Simulation summary

formula, symmetry, case, functional, remark, result, observed
TiNb4TaC6, P1, "neutral Nb monovacancy (V_{Nb}) (site 1 of 4), 36-site supercell", hybrid DFT (HSE06), -, density of states within about 0.4 eV of the Fermi level 0.238 states/eV per atom, -
NbIn, I4/mmm, "Pb-on-In substitution (Pb_{In}), 1 out of 12", MS0, "doubtful: the cells may differ in a second way, such as a distortion that only some of them made, so their differences needn't come from the stated change", density of states within about 0.4 eV of the Fermi level 0.561 states/eV per atom, -
Na2LaTlI6, R3, "neutral La-on-Na antisite (site 2 of 2), 30-atom cell, from the pure elements", MACE-MPA-0 (machine-learned potential), -, formation energy 0.56 eV, -
Co2Pt3, I4/mmm, "(110) face, 7.6 Å slab", hybrid DFT (HSE06), -, magnetic moment 1.19 μB per atom, -
cadmium silicon diphosphide (CdSiP2), I-42d, "Pd-on-Cd substitution (Pd_{Cd}), 1 out of 10", PET-OMat-S (machine-learned potential), -, substitution energy 0.32 eV, -
orthorhombic palladium disulfide, Pbca, -, r2SCAN+rVV10, -, volume 19.1 Å³ per atom, volume 18.99 Å³/atom (diffraction)
Pd3Te8, R-3, "Pt-on-Pd substitution (Pt_{Pd}), 1 out of 9", DFT (r2SCAN), -, density of states within about 0.4 eV of the Fermi level 0.504 states/eV per atom, -
LiCu3TiTe4, P-43m, "Mn-on-Li substitution (Mn_{Li}), 1 out of 4", DFT (PBEsol), -, net spin moment of the cell 4 μB; largest spin moment on one atom 3.577 μB, -